Computed values

crystal  space group  system  method  remark  calculated band gap [eV]  experiment
Ta2MoRh  P4/mmm, no. 123  -  vdW-DF-cx  -  0.00  -
SrBiBS4  C2/m, no. 12  ε_biax = -2.4% in the (100) plane  rev-vdW-DF2  -  1.74  -
CO (carbon monoxide)  Pnma, no. 62  -  PBEsol+D4  doubtful: it relaxed to a cell whose proportions differ from the given one's by over 8%  5.32  -
ordered Mg0.25Zn0.75S  P-43m, no. 215  ε_biax = -4.5% in the (001) plane  DFT-r2SCAN  -  2.96  Mg0.25Zn0.75S (alloy, P63mc): band gap 3.95 eV (film, 300 K, optical transmission)
NaLa2TlTe4  P2/m  -  B3LYP  -  2.36  -
MgTlO6I  P312, no. 149  P = 8 GPa  r²SCAN+rVV10  -  1.32  -
Y2BiSbS6  Pm, no. 6  -  DFT-PBEsol  -  0.71  -
TaRuNiAl  F-43m  -  HISS  -  0.00  -
HfSiO4 (hafnium silicate)  I41/amd, no. 141  ε_biax = +1.5% in the (001) plane  DFT-PBEsol  -  5.24  unstrained HfSiO4 (amorphous): band gap 6.0 eV
LiAlSe2 (lithium aluminum selenide)  P-3m1, no. 164  lattice parameters set to LiAlS2 values  DFT-HSE06  -  2.55  unstrained LiAlSe2 (Pna21): band gap 3.6 eV (powder, optical band gap)
ordered K2Te0.5Se0.5  P4/mmm, no. 123  -  r²SCAN+rVV10  -  2.37  -
AsOF  R-3m, no. 166  -  PBEsol+D3(BJ)  -  2.46  -